compound & symmetry & system & method & remark & result & measured \\
\hline
stannite copper zinc germanium selenide & - & uniaxially strained by -2.4% along [100] & LDA & - & V/N 20.8 Å^3/atom & unstrained Cu2ZnGeSe4 (I-42m): volume 21.73 Å³/atom (diffraction) \\
Mg4SnS5 & Immm & - & PET-OMAD-S (machine-learned potential) & - & Hill shear modulus 44.52 GPa; Hill-averaged Young's modulus 110.1 GPa; Poisson's ratio νH in the Hill approximation 0.236; longitudinal sound speed in the polycrystalline material 6.219 km/s; S-wave velocity of the polycrystalline material 3.655 km/s; Debye temperature ΘD from the average sound velocity 454.0 K & - \\
rocksalt magnesium oxide & - & - & r²SCAN & - & lattice parameter along the a axis 4.204 Å; crystal density 3.602 g cm⁻³; mean distance to the closest neighbouring atom 2.102 Å; shortest Mg–X distance (X any atom) 2.102 Å & a = 4.212 Å (powder, 298 K, fine-grained sample, X-ray camera), density 3.6 g/cm³ (periclase, 298 K) \\
intermetallic ZrAu & Cmcm & lattice fixed to that of ZrRh & HSE & - & calculated bandgap energy 0.00 eV & - \\
intermetallic RuAgGaAl & F-43m & - & LDA & - & calculated bandgap energy 0.00 eV & - \\
ZnTi5 & P-6m2 & - & PET-MAD-S 1.6 (machine-learned potential) & - & lowest ω_opt(Γ) (< 0 if imaginary) 44.87 1/cm & - \\
PbCdSn2Te4 & P2/m & -2.4% uniaxial strain along [001] & LDA & - & E(ε) − E(0) 2.534 meV per atom; longitudinal stress in uniaxial tension (+) or compression (−) -1.042 GPa & - \\
intermetallic Mg3La3Zn2Al & P-62m & - & GGA-PBEsol & - & bulk resistivity at room temperature 128.0 μΩ cm & - \\
In2C3 (indium carbide) & C2/m & - & HSE & without LO-TO splitting & top zone-centre optical mode 1751 1/cm & - \\
MgSn & Pm-3m & on the lattice of InSn & HSE & - & calculated bandgap energy 0.00 eV & - \\
Rb2AgRhH6 (rubidium silver rhodium hydride) & P-3m1 & - & PBEsol+DMFT & - & maximum long-time d-shell magnetic moment in the paramagnetic phase 0.030 μ_B; maximum instantaneous local moment of a d shell 1.067 μ_B & - \\
Cs4RbCuO2Se & P4/mmm & - & r²SCAN+D4 & doubtful: it includes the strain energy of another functional's geometry & formation energy per atom -1.19 eV per atom & - \\
Rh4AlGaSi4 & C2/m & - & PET-MAD-S 1.6 (machine-learned potential) & - & S-wave velocity of the polycrystalline material 3.003 km/s; Debye temperature ΘD from the average sound velocity 412.0 K & - \\
Cu4ZrS4 (copper zirconium sulfide) & I-42m & under biaxial strain of -0.8% in the (110) plane & r²SCAN & without LO-TO splitting & top zone-centre optical mode 436 1/cm & - \\
LuO3 (lutetium oxide) & Cmcm & under biaxial strain of +2% in the (001) plane, other dimensions fixed & GGA-PBEsol & without LO-TO splitting & top zone-centre optical mode 1164 1/cm & - \\
PbCd3Se4 (lead cadmium selenide) & I-42m & - & LAK & - & electron effective mass 0.48 m_0 & - \\
intermetallic BaPdHgGa & R3m & - & r²SCAN & - & formation energy per atom -0.55 eV per atom & - \\
cubic CsHgCl3 & Pm-3m & - & GGA-PBEsol & doubtful & calculated bandgap energy 0.00 eV & - \\
SrNi4O8 (strontium nickel oxide) & R-3m & - & GGA-PBEsol & without LO-TO splitting & top zone-centre optical mode 598 1/cm & - \\
MgZn5O6 (magnesium zinc oxide) & P-3m1 & under an applied pressure of 3 GPa & r²SCAN & - & lattice parameter along the a axis 2.996 Å; cell parameter along the c axis 14.66 Å; crystal density 6.515 g cm⁻³; mean distance to the closest neighbouring atom 2.114 Å; distance from zinc to the closest atom in its first coordination shell 2.121 Å; longest Zn–X distance (X = first-shell neighbor) 2.130 Å & - \\
intermetallic MgRuAl & Pmmm & - & GGA-PBEsol & - & magnetization M 0.06 μB per atom & - \\
LaMnAsO6 & P312 & lattice fixed to that of LaMnSbO6 & r²SCAN & without LO-TO splitting & top zone-centre optical mode 679 1/cm & - \\
Ti2WPd & Immm & - & r²SCAN & - & D(E) averaged from about 0.4 eV below to about 0.4 eV above EF 0.518 states/eV per atom; Γ-point frequency of the computational cell's topmost phonon branch 300.2 1/cm & - \\
Mg2Pd3Sb (magnesium palladium antimonide) & P-3m1 & under biaxial strain of +2.4% in the (0001) plane & GGA-PBEsol & - & lowest ω_opt(Γ) (< 0 if imaginary) 58.39 1/cm & - \\